Within DFT (PBEsol), perovskite YRuO$_3$ (+2.4% biaxial strain in the (010) plane) is found to have a magnetic moment of 0.2 μB/atom.

Within DFT-LDA, MnCr2Se4 [P-1] (-3% biaxial strain in the (001) plane) is found to have a magnetic moment of 0.0 μB/atom.

CaIr$_2$O$_6$ [No. 162] was studied in DFT (PBEsol), where its magnetic moment equals 0.2 μB/atom.

KFe$_2$IO$_6$ [No. 146] was studied in LDA+U, where its magnetic moment equals 0.0 μB/atom.

Within DFT-LDA, antiperovskite Fe$_3$ZnC is found to have a magnetic moment of 0.8 μB/atom.

Within revTPSS, Mn$_2$FeGa [No. 216] is found to have a magnetic moment of 1.7 μB/atom. Experimentally, Mn2FeGa (tetragonal Heusler (D0_22-type), I4/mmm) has a saturation moment per atom of 0.1775 μB (5 K, magnetometry).

CoAuCu [No. 156] (+3% biaxial strain in the (11-20) plane) was studied in r2SCAN meta-GGA, where its magnetic moment equals 0.6 μB/atom.

MnRh2Al3 [P4/mmm] (+2% biaxial strain in the (110) plane) was studied in MS1, where its magnetic moment equals 0.3 μB/atom.

Within optPBE-vdW, TiHfW$_2$N$_4$ [No. 25] is found to have a magnetic moment of 0.0 μB/atom.

Within HISS, Co$_2$AlSi [No. 225] (+0.8% biaxial strain in the (110) plane) is found to have a magnetic moment of 0.4 μB/atom.

Within TPSS, TiNbF6 [Fm-3m] is found to have a magnetic moment of 0.4 μB/atom.

ErAuCu$_4$ [No. 216] (-2.4% biaxial strain in the (001) plane) was studied in HSE06 hybrid DFT, where its magnetic moment equals 0.5 μB/atom.

Within HSE06 hybrid DFT, TiBiS2 [P-6m2] (on the lattice of TiBiSe2) is found to have a magnetic moment of 0.2 μB/atom.

Within r2SCAN+D3(BJ), WVS₂Se₂ [P3m1, No. 156] is found to have a magnetic moment of 0.2 μB/atom.

ZrIrCoAl [No. 216] was studied in vdW-DF2, where its magnetic moment equals 0.2 μB/atom.

YbLu$_3$Co$_8$ [No. 115] was studied in optB88-vdW (remark: 4f moments left out), where its magnetic moment equals 0.5 μB/atom.